{"compound": "ordered LiTa₀.₅Nb₀.₅O₃", "space_group": "R3, #146", "system": "sheared by +2.25% between the [112̄0] and [0001] axes", "method": "HSE06", "computed band gap [eV]": 4.87}
{"compound": "high quartz (SiO₂)", "system": "(0001) plane strained biaxially by +0.8%", "method": "non-SCC DFTB (tight binding)", "volume [Å³/atom]": 13.1, "experiment": "unstrained SiO2 (P6222): volume = 13.23 Å³/atom (diffraction)"}
{"compound": "BaPbNb₂O₆", "space_group": "P4/mmm, #123", "method": "PBEsol", "formation energy [eV/atom]": -2.51}
{"compound": "Cu₂PbSnS₅", "space_group": "P3m1, #156", "method": "rev-vdW-DF2", "lattice constant a [Å]": 3.712, "lattice constant c [Å]": 14.65, "density [g/cm³]": 5.827, "mean distance to the nearest neighbour [Å]": 2.535}
{"compound": "HfNb₂N₃", "space_group": "P2/m, #10", "system": "at 15 GPa", "method": "PBEsol", "density of states within about 0.4 eV of the Fermi level [states/eV per atom]": 0.383}
{"compound": "SnSeTe", "system": "2D sheet, in the unit cell of MoSeTe", "method": "PBEsol", "lowest optical phonon at the zone centre (negative if imaginary) [cm⁻¹]": 32.04}
{"compound": "Li₂S₃", "space_group": "Cmc2₁, #36", "method": "PBE", "volume [Å³/atom]": 19.4}
{"compound": "Ba₂LaTaO₆", "space_group": "R3̄, #148", "method": "PBE", "computed band gap [eV]": 3.72}
{"compound": "In3PAsSb", "space_group": "P3m1", "method": "PBE", "volume [Å³/atom]": 30.5}
{"compound": "Ge₂C", "space_group": "Imma, #74", "method": "PBEsol", "volume [Å³/atom]": 15.0}
{"compound": "ZrSi₅C₂Ge₄", "space_group": "Cm, #8", "method": "PBEsol", "computed band gap [eV]": 0.00}
{"compound": "Sc₃InYN₅", "space_group": "R3m, #160", "method": "SevenNet-0 (machine-learned potential)", "formation energy [eV/atom]": -1.45}